Calculated properties

When MnFeCo6 (Cmmm) is calculated with PBEsol+DMFT, the maximum dynamically screened moment of a d shell in the paramagnetic state is 1.257 μ_B, the largest instantaneous d-electron local moment is 2.414 μ_B and the quasiparticle mass enhancement factor m*/m_b is 2.035.
When Al2FeCu2 (I4/mmm, no. 139) is calculated with MACE-MPA-0 (machine-learned potential), the bulk modulus B is 153 GPa.
In experiments on AlN (P63mc) at ambient pressure, the volume is 10.43 Å³/atom (diffraction). When aluminum nitride (F-43m, no. 216) (at 3 GPa) is calculated with r²SCAN, the mean atomic volume is 10.3 Å³/atom.
We ran GGA-PBEsol on ZrTa2C (Cmmm) and found that its lowest zone-center optical phonon frequency (negative if imaginary) is 110.7 cm⁻¹.
When CuBiO2 (P63/mmc, no. 194) is calculated with N12-SX, the k at 589 nm is 0.000.
We ran AM05 on NaMgYI6 (P312, no. 149) (at the lattice parameters of NaMgBiI6) and found that its computed minimum direct energy gap is 2.852 eV.
We ran r²SCAN on TiAu2 (I4/mmm, no. 139) (+1.5% isotropic strain within the (110) plane) and found that its total magnetic moment per atom is 0.20 μB/atom.
Experimentally, unstrained Nb2O5 (amorphous) has a band gap of 3.4 eV. We ran HSE on N-niobium pentoxide (-1.2% isotropic strain within the (001) plane) and found that its computed band gap is 3.28 eV.
We ran HSE on carbon ditelluride (P42/mnm, no. 136) (at 3 GPa) and found that its computed minimum direct energy gap is 0.816 eV.
We ran MS-B86bl on GaB5P6 (P3m1, no. 156) (+3% isotropic strain within the (10-10) plane) and found that its DOS within ~0.4 eV of E_F is 0.065 states/eV per atom.
We ran MACE-MPA-0 (machine-learned potential) on Ga5Al2As5Sb2 (R3m, no. 160) and found that its mean atomic volume is 25.3 Å³/atom.
When CsScS2 (P63/mmc, no. 194) is calculated with r²SCAN, the mean atomic volume is 26.0 Å³/atom.
We ran r²SCAN on Zn2MoO4 (C2/c) and found that its heat of formation is -1.68 eV atom⁻¹.
When lanthanum yttrium oxide (Imma, no. 74) (-1% isotropic strain within the (100) plane) is calculated with GGA-PBEsol, the electron band mass is 0.76 m_e.
When V3In (Cmcm) is calculated with GGA-PBEsol, the Debye temperature from elastic wave velocities is 389.0 K.
When CrCo2Sn (Fm-3m, no. 225) (at the lattice parameters of CrRh2Sn) is calculated with HSE, the total magnetic moment per atom is 1.83 μB/atom.